ordered Sn2.5Ge0.5Pb2 in Imm2; PET-MAD-S 1.6 (machine-learned potential); Voigt–Reuss–Hill shear modulus: 16.33 GPa; modulus of elasticity (Hill average): 42.94 GPa; Poisson's ratio from the Hill-averaged bulk and shear moduli: 0.315; longitudinal sound speed in the polycrystalline material: 2.983 km s⁻¹; polycrystalline shear wave velocity: 1.551 km s⁻¹; ΘD (elastic): 155.7 K
Cd3Zn3SSe5 in P3m1; PET-OMAD-S (machine-learned potential); Voigt–Reuss–Hill shear modulus: 19.50 GPa; modulus of elasticity (Hill average): 52.44 GPa; elastic modulus C11: 79.45 GPa; elastic modulus C12: 43.38 GPa; elastic modulus C13: 39.05 GPa; elastic modulus C33: 109.4 GPa
ordered InSe0.5S0.5 in R3m; PET-MAD-S 1.6+D3(BJ) (machine-learned potential); Voigt–Reuss–Hill shear modulus: 16.26 GPa; modulus of elasticity (Hill average): 41.48 GPa; elastic modulus C11: 74.59 GPa; elastic modulus C12: 26.21 GPa; elastic modulus C13: 13.56 GPa; elastic modulus C33: 39.39 GPa
MgCdPI in P3m1; PBEsol+D3(BJ); Voigt–Reuss–Hill shear modulus: 7.89 GPa; modulus of elasticity (Hill average): 21.89 GPa; elastic modulus C11: 78.48 GPa; elastic modulus C12: 45.47 GPa; elastic modulus C13: 9.06 GPa
ordered SrHf0.5Ti0.5O3 in Amm2, started as Amm2; SevenNet-0 (machine-learned potential); Voigt–Reuss–Hill shear modulus: 72.92 GPa; modulus of elasticity (Hill average): 184.5 GPa; Poisson's ratio from the Hill-averaged bulk and shear moduli: 0.265; longitudinal sound speed in the polycrystalline material: 6.095 km s⁻¹; polycrystalline shear wave velocity: 3.446 km s⁻¹; ΘD (elastic): 479.7 K
C15 Be2Ta, at 9 GPa; SevenNet-l3i5 (machine-learned potential); Voigt–Reuss–Hill shear modulus: 78.00 GPa; modulus of elasticity (Hill average): 209.5 GPa; elastic modulus C11: 332.2 GPa; elastic modulus C12: 167.1 GPa; elastic modulus C44: 75.11 GPa
GaAlAsSb in Pmm2; DFT (PBEsol); Voigt–Reuss–Hill shear modulus: 33.72 GPa; modulus of elasticity (Hill average): 84.92 GPa
cubic Mg2Sn; r2SCAN+rVV10; Voigt–Reuss–Hill shear modulus: 35.55 GPa; modulus of elasticity (Hill average): 85.32 GPa; elastic modulus C11: 87.94 GPa; elastic modulus C12: 27.08 GPa; elastic modulus C44: 39.45 GPa; Poisson's ratio from the Hill-averaged bulk and shear moduli: 0.200 [experiment: shear modulus 34.2 GPa (Voigt average from measured stiffnesses), C11 82.4 GPa (sound velocities), C12 20.8 GPa (300 K), C44 36.6 GPa (300 K)]
ordered In0.5Ga0.375Al0.125N in P-4; MACE-MPA-0 (machine-learned potential); Voigt–Reuss–Hill shear modulus: 63.25 GPa; modulus of elasticity (Hill average): 163.7 GPa; elastic modulus C11: 185.2 GPa; elastic modulus C12: 105.3 GPa; elastic modulus C13: 110.0 GPa; elastic modulus C33: 173.3 GPa
ordered InP0.5As0.25Sb0.25 in Amm2; DFT (PBE); Voigt–Reuss–Hill shear modulus: 25.26 GPa; modulus of elasticity (Hill average): 64.69 GPa; Poisson's ratio from the Hill-averaged bulk and shear moduli: 0.281; Vickers hardness (empirical model): 3.814 GPa; longitudinal sound speed in the polycrystalline material: 4.057 km s⁻¹; polycrystalline shear wave velocity: 2.240 km s⁻¹
ordered Sr0.5Ca0.5S0.5Te0.5 in R3m; MACE-MPA-0 (machine-learned potential); Voigt–Reuss–Hill shear modulus: 26.12 GPa; modulus of elasticity (Hill average): 64.50 GPa; elastic modulus C11: 74.53 GPa; elastic modulus C12: 24.51 GPa; elastic modulus C13: 25.46 GPa; elastic modulus C33: 65.21 GPa
HfZrTi2Si4 in Pm; SevenNet-l3i5 (machine-learned potential); Voigt–Reuss–Hill shear modulus: 76.20 GPa; modulus of elasticity (Hill average): 194.6 GPa
MnFe3Ge8 in C222; PET-OMat-S (machine-learned potential); Voigt–Reuss–Hill shear modulus: 71.00 GPa; modulus of elasticity (Hill average): 175.1 GPa
wurtzite AlAs in P63mc; DFT (PBEsol); Voigt–Reuss–Hill shear modulus: 37.84 GPa; modulus of elasticity (Hill average): 96.67 GPa; elastic modulus C11: 128.2 GPa; elastic modulus C12: 50.61 GPa; elastic modulus C13: 36.72 GPa [experiment: AlAs (F-43m): shear modulus 44 GPa, Young's modulus 116 GPa]
ordered Cd0.5Zn0.5S in R3m; Stillinger-Weber (force field); Voigt–Reuss–Hill shear modulus: 38.48 GPa; modulus of elasticity (Hill average): 99.34 GPa; elastic modulus C11: 139.1 GPa; elastic modulus C12: 51.79 GPa; elastic modulus C13: 48.93 GPa; elastic modulus C33: 135.3 GPa
Ga5AlN5As in Cm; SevenNet-l3i5 (machine-learned potential); Voigt–Reuss–Hill shear modulus: 60.53 GPa; modulus of elasticity (Hill average): 157.6 GPa; Poisson's ratio from the Hill-averaged bulk and shear moduli: 0.301; Vickers hardness (empirical model): 9.141 GPa; longitudinal sound speed in the polycrystalline material: 6.227 km s⁻¹; polycrystalline shear wave velocity: 3.321 km s⁻¹
chalcopyrite CdSnAs2 in I-42d; DFT (PBEsol); Voigt–Reuss–Hill shear modulus: 23.80 GPa; modulus of elasticity (Hill average): 62.38 GPa; elastic modulus C11: 75.33 GPa; elastic modulus C12: 44.92 GPa; elastic modulus C13: 44.80 GPa; elastic modulus C33: 74.26 GPa [experiment: Young's modulus 75 GPa]
In2AlSbAs2 in Imm2; WC; Voigt–Reuss–Hill shear modulus: 27.60 GPa; modulus of elasticity (Hill average): 70.93 GPa; Poisson's ratio from the Hill-averaged bulk and shear moduli: 0.285; Vickers hardness (empirical model): 4.167 GPa; longitudinal sound speed in the polycrystalline material: 4.255 km s⁻¹; polycrystalline shear wave velocity: 2.333 km s⁻¹
ScLaLuAlO6 in R3; SevenNet-l3i5 (machine-learned potential); Voigt–Reuss–Hill shear modulus: 77.48 GPa; modulus of elasticity (Hill average): 198.0 GPa; elastic modulus C11: 297.6 GPa; elastic modulus C12: 133.3 GPa; elastic modulus C13: 80.87 GPa; elastic modulus C33: 198.1 GPa
YSc4InN6 (yttrium scandium indium nitride) in P4mm; MACE-MPA-0 (machine-learned potential); Voigt–Reuss–Hill shear modulus: 126.4 GPa; modulus of elasticity (Hill average): 304.6 GPa; elastic modulus C11: 371.2 GPa; elastic modulus C12: 65.46 GPa; elastic modulus C13: 104.7 GPa; elastic modulus C33: 266.5 GPa
ordered Ga0.5Al0.5P0.5Sb0.5 in Pmm2; optB88-vdW; Voigt–Reuss–Hill shear modulus: 37.28 GPa; modulus of elasticity (Hill average): 92.52 GPa; Poisson's ratio from the Hill-averaged bulk and shear moduli: 0.241; Vickers hardness (empirical model): 5.629 GPa; longitudinal sound speed in the polycrystalline material: 5.167 km s⁻¹
Co3NiCu3Zn intermetallic in P-6m2; MACE-MPA-0 (machine-learned potential); Voigt–Reuss–Hill shear modulus: 60.12 GPa; modulus of elasticity (Hill average): 160.4 GPa; elastic modulus C11: 258.8 GPa; elastic modulus C12: 140.0 GPa; elastic modulus C13: 89.21 GPa; elastic modulus C33: 294.2 GPa
Ni3Ag2Cu3Al4 intermetallic in P3m1; MACE-MPA-0 (machine-learned potential); Voigt–Reuss–Hill shear modulus: 28.09 GPa; modulus of elasticity (Hill average): 78.11 GPa; elastic modulus C11: 221.4 GPa; elastic modulus C12: 102.8 GPa; elastic modulus C13: 80.77 GPa; elastic modulus C33: 136.2 GPa
Cs2HgTe in Fm-3m; vdW-DF-C09; Voigt–Reuss–Hill shear modulus: 9.46 GPa; modulus of elasticity (Hill average): 24.72 GPa; elastic modulus C11: 25.51 GPa; elastic modulus C12: 19.18 GPa; elastic modulus C44: 18.89 GPa